First-principles data

Crystal, Symmetry, System, Functional, Remark, Result, expt.
CsHg, Pm-3m, -, HSE06, -, E_f -0.14 eV atom⁻¹, -
GePbC2, P3m1, at 2 GPa, LDA, -, DOS within ~0.4 eV of EF 0.120 states/eV per atom, -
A15 Ti3Ir, Pm-3n, +2.25% strain applied along the [110] axis, r2SCAN-L, -, cell volume per atom 15.8 Å^3/atom, unstrained Ti3Ir (Pm-3n): volume 15.64 Å³/atom (diffraction)
Mg4LaAl3, P4/mmm, in the Mg4LaGa3 lattice, PET-OMat-S (machine-learned potential), -, elastic tensor component C44 39.14 GPa; Poisson's ratio (Voigt–Reuss–Hill average) 0.263; polycrystalline P-wave velocity 6.036 km/s; shear sound speed (polycrystalline) 3.424 km/s; Debye temperature from elastic wave velocities 399.4 K, -
C18H16Cl2N4O2Se2, P-1, -, HSE06+D3, -, density 1.813 g/cm³; mean nearest-neighbor separation 1.187 Å; lattice parameter a 6.149 Å; length of lattice vector b 8.751 Å; lattice parameter c 9.381 Å; mean first-shell distance at the Se site 1.832 Å, -
SbTeSe3, P21/m, at 6 GPa, HSE06, -, DOS within ~0.2 eV of EF 0.120 states/eV per atom, -
PbNb2O6, Pmma, -, PBEsol, -, E_f -2.40 eV atom⁻¹, -
Mn2B3, P6_3/mmc, -, TPSS, doubtful: it includes the strain energy of another functional's geometry, E_f -0.27 eV atom⁻¹, -